Q: What does HSE06 give for ZnFe2MnN (P4/mmm) (under biaxial strain of -1% in the (110) plane)?
A: The DOS within ~0.2 eV of EF is 0.234 states/eV per atom, the degree of spin polarisation around EF is -54.92 %, the max. atomic spin moment ms is 3.459 Bohr magnetons, the energy relative to the unstrained structure is 1.213 meV per atom and the average in-plane normal stress (+ tensile, − compressive) is -1.926 GPa.

Task: estimate the PBEsol result for gallium niobate (F-43m) (+1.5% [110] uniaxial strain, lateral dimensions fixed).
Answer: calculated VBM–CBM gap 5.07 eV

Task: estimate the r2SCAN result for Al3RhMg3Si2 (P-62m).
Answer: cell length a 6.664 Å, lattice constant c 3.964 Å, volumetric mass density 3.408 g/cc and average distance from each atom to its closest neighbor 2.612 Å

Task: estimate the r2SCAN+SOC result for WV3C4 (Amm2) (on the lattice of WSi3C4).
Answer: DOS within ~0.2 eV of EF 0.659 states/eV per atom

Q: What does PBEsol give for AlB3N4 (P-4m2) (at 12 GPa)?
A: The lowest zone-centre optic mode frequency (negative when imaginary) is 276.9 cm-1, the orientation-averaged phonon thermal conductivity at 300 K is 279.1 W/(m·K), the κ_lat ⊥ c at 300 K is 330.8 W/(m·K), the lattice contribution to the c-axis thermal conductivity at 300 K is 175.7 W/(m·K) and the isotropic average of the lattice thermal conductivity tensor at 300 K in the absence of isotopic disorder is 310.8 W/(m·K).

Q: What does MACE-MPA-0 (machine-learned potential) give for RuIr5 (Cmmm) (remark: without LO-TO splitting)?
A: The highest Γ-point phonon frequency is 191 cm-1.

Q: What does DD-r2SCANH give for zinc-blende magnesium sulfide?
A: The calculated VBM–CBM gap is 5.69 eV.

Task: estimate the PBEsol result for Mg4KAs3 (R-3m).
Answer: lowest zone-centre optic mode frequency (negative when imaginary) 66.79 cm-1

Task: estimate the LDA result for RbKH2Cl4 (I422).
Answer: bulk modulus K 21 GPa

Task: estimate the HSE06+D3 result for nickel dioxide (P6_3mc) ((0001)-plane biaxial strain: +1.5%, cell clamped out of plane).
Answer: average distance from each atom to its closest neighbor 1.859 Å, minimum distance from Ni to its nearest neighbors 1.859 Å and longest Ni bond length in the first coordination shell 1.859 Å

Q: What does PBEsol give for monoclinic V6C5 (C2/m)?
A: The DOS within ~0.4 eV of EF is 0.469 states/eV per atom, the G_VRH is 189.6 GPa, the Hill-averaged Young's modulus is 455.9 GPa, the VRH Poisson's ratio is 0.203, the isotropic aggregate VP is 9.348 km/s and the transverse acoustic velocity vT in polycrystalline form is 5.709 km/s.

Q: What does r2SCAN+D3(BJ) give for TiHf2Se3S3 (P1) (at 6 gigapascals)?
A: The calculated VBM–CBM gap is 0.00 eV.

Q: What does optPBE-vdW give for AlNiPt2 (P4/mmm) (remark: without LO-TO splitting)?
A: The highest Γ-point phonon frequency is 257 cm-1.

Q: What does LDA give for AlNiFeTi (F-43m)?
A: The formation energy is -0.61 eV atom⁻¹.

In the lab, MgH2 (P42/mnm) shows a formation enthalpy of -76.1 kJ/mol.
Task: estimate the SCAN result for magnesium hydride (Fm-3m) (remark: doubtful: it includes the strain energy of another functional's geometry).
Answer: formation energy -0.17 eV atom⁻¹

Q: What does HSE06 give for Al3WHf2 (R-3m) (uniaxially strained by +1.5% along [0001])?
A: The average volume per atom is 17.6 Å³/atom.